ilmenite-type magnesium metastannate by PBEsol -> calculated E_g 2.71 eV [measured: MgSnO3 (phase not stated): optical gap = 3.38 eV (film, direct allowed, spray-deposited from 1:1 Mg:Sn solution, annealed at 500 C, Tauc plot)]
MgTiO3 [R-3], on the lattice of MgSnO3 by revPBE (remark: doubtful) -> electron effective mass m* 3.32 m₀
Ag-Cu-Al compound AgCuAl2 [P2/m], -2.4% biaxial strain in the (001) plane by PBE -> cell parameter a 4.519 Å, b-axis length 2.830 Å, unit-cell parameter c 5.063 Å, crystallographic density D_x 6.133 g cm⁻³, average nearest-neighbor distance 2.666 Å, minimum first-shell coordination distance d_min of Cu 2.666 Å
Mg2CdZnO4 [P3m1] by PET-OMat-S (machine-learned potential) (remark: without LO-TO splitting) -> ω_max(Γ) 604 1/cm
In2GeSnO7 [Cm] by HSE06@PBE -> calculated E_g 3.31 eV
Cu-In compound Cu3In4 [I4/mmm], +3% biaxial strain in the (100) plane, other dimensions held by r2SCAN -> electronic DOS in a window of about ±0.2 eV centered on the Fermi energy 0.352 states/eV per atom, E_strain 11.17 meV/atom, mean in-plane stress (negative in compression) 2.710 GPa
BiMn3O6 [P63mc] by PBE+U -> formation energy from the elements -1.88 eV atom⁻¹
bismuth(III) telluride [R-3m] by GFN1-xTB (tight binding) -> B_0 68 GPa [measured: bulk modulus = 37.4 GPa (at room temperature)]
Mn2ZnS3 (manganese zinc sulfide) [C2/c] by PET-OMat-S (machine-learned potential) (remark: not the ground state) -> isotropic aggregate V_S 2.980 km s⁻¹, θ_D from elastic constants 381.4 K
Hf2S2TeSe [P3m1] by optB88-vdW -> electronic DOS in a window of about ±0.4 eV centered on the Fermi energy 0.124 states/eV per atom
rock-salt TaC [Fm-3m] by PBE -> mean atomic volume 11.1 A^3/atom [measured: volume = 11.04 Å³/atom (diffraction)]
MnSnTa2O8 (manganese tin tantalum oxide) [C2/m], spins ferromagnetic by HSE06 -> net spin moment 0.42 μB per atom
BaPb3Al2Bi2O12 [I4mm] by r2SCAN -> formation energy from the elements -1.75 eV atom⁻¹
Li2MnV3O8 (lithium manganese vanadium oxide) [R3m] by PBE (remark: doubtful: the gap is so narrow that the bands may be inverted) -> electron effective mass m* 1.76 m₀
rutile germanium oxide [P42/mnm] by rSCAN -> calculated E_g 1.73 eV [measured: band gap = 4.68 eV (rutile)]
HfTaSSe3, ultrathin sheet, +0.8% biaxial strain in its plane by PBEsol -> electronic DOS in a window of about ±0.2 eV centered on the Fermi energy 0.337 states/eV per atom, E_strain 1.444 meV/atom, average in-plane stress (tensile positive) 0.774 N/m